Calculated properties

Task: estimate the AM05 result for Al4NAs2Sb (space group Pmm2) (remark: doubtful: it includes the strain energy of another functional's geometry).
Answer: formation enthalpy -0.30 eV atom⁻¹

Task: estimate the WC result for BaCaSn2O6 (space group Fm-3m).
Answer: calculated VBM–CBM gap 0.66 eV

Q: What does DFT (PBEsol) give for rutile tungsten dioxide (space group P42/mnm)?
A: The cell volume per atom is 11.0 Å^3/atom.
When WO2 (P21/c) is measured, the volume is 11.09 Å³/atom (diffraction).

Task: estimate the DFT (PBEsol) result for Ba2Zr6BCl17 (space group I4/m) (-1.2% biaxial strain in the (110) plane).
Answer: calculated smallest direct gap 1.100 eV

Q: What does DFT (r2SCAN) give for zinc sulphide (space group P63/mmc)?
A: The formation enthalpy is -0.64 eV atom⁻¹.
Experiment gives ZnS (sphalerite, F-43m) a formation enthalpy of -202.9 kJ/mol (298 K).

Task: estimate the GFN1-xTB (tight binding) result for SiGe3 (space group Cmcm).
Answer: cell volume per atom 23.7 Å^3/atom

Q: What does DFT (PBEsol) give for GeZn2O3 (space group Cm)?
A: The density is 5.582 g/cm³, the average nearest-neighbor distance is 1.941 angstrom, the a-axis length is 17.07 angstrom, the cell parameter along the b axis is 3.130 angstrom, the lattice constant c is 5.649 angstrom and the β (conventional cell) is 97.68 degrees.

Q: What does PET-OMAD-S (machine-learned potential) give for beta-molybdenum disilicide (space group P6222) (+3.6% biaxial strain parallel to (0001), zero out-of-plane strain) (remark: without LO-TO splitting)?
A: The highest Γ-point phonon frequency is 380 cm⁻¹.
Experiment gives unstrained MoSi2 (I4/mmm) a highest zone-centre phonon of 440 cm⁻¹ (Raman scattering).

Task: estimate the PET-OMat-S (machine-learned potential) result for Na2LiClBr2 (space group P3m1) (-3% (0001) biaxial strain).
Answer: cell volume per atom 22.9 Å^3/atom

Q: What does DFT (PBEsol) give for CaPbTi2O6 (space group P4mm) (+1.5% uniaxial strain parallel to [110]) (remark: doubtful)?
A: The average electron effective mass is 0.87 m_e.

Q: What does HSE06@PBE give for Hf3ZrO8 (space group Amm2)?
A: The calculated smallest direct gap is 6.457 eV.

Q: What does DFT (PBE) give for CdNiO2 (space group R-3m) (+2.4% biaxial strain parallel to (0001), zero out-of-plane strain)?
A: The net spin moment is 0.00 Bohr magnetons per atom.

Q: What does GLLB-SC give for cadmium pyrotantalate (space group Fd-3m) (+3% strain along the [110] axis, no transverse cell relaxation)?
A: The calculated VBM–CBM gap is 4.03 eV.
In experiments on unstrained Cd2Ta2O7 (Fd-3m), the band gap is 3.35 eV.

Q: What does MACE-MPA-0+D3(BJ) (machine-learned potential) give for MgZnSe2 (space group P3m1)?
A: The B0 is 55 GPa.

Task: estimate the DFT (PBEsol) result for a sheet of TaSnTe4.
Answer: work function Φ 4.96 eV

Task: estimate the rSCAN result for CdMnSe2 (space group Pm).
Answer: average electron effective mass 0.17 m_e